RuSe2 (Pa-3) / PET-MAD-S 1.6 (machine-learned potential) / cell volume per atom: 18.0 Å³ per atom; vs lab value: volume 17.41 Å³/atom (diffraction)
Co2AlGe2, (0001) film, about 9 Å thick (on the ordered crystal's own axes) / SCAN+rVV10 / vacuum work function: 4.88 eV